Benchmark for Ba2GeSb4S10 (P42/mbc)

Volume. Calculations give 25.9 Å³/atom with r2SCAN+rVV10. Experiment gives 25.66 Å³/atom (293 K, diffraction).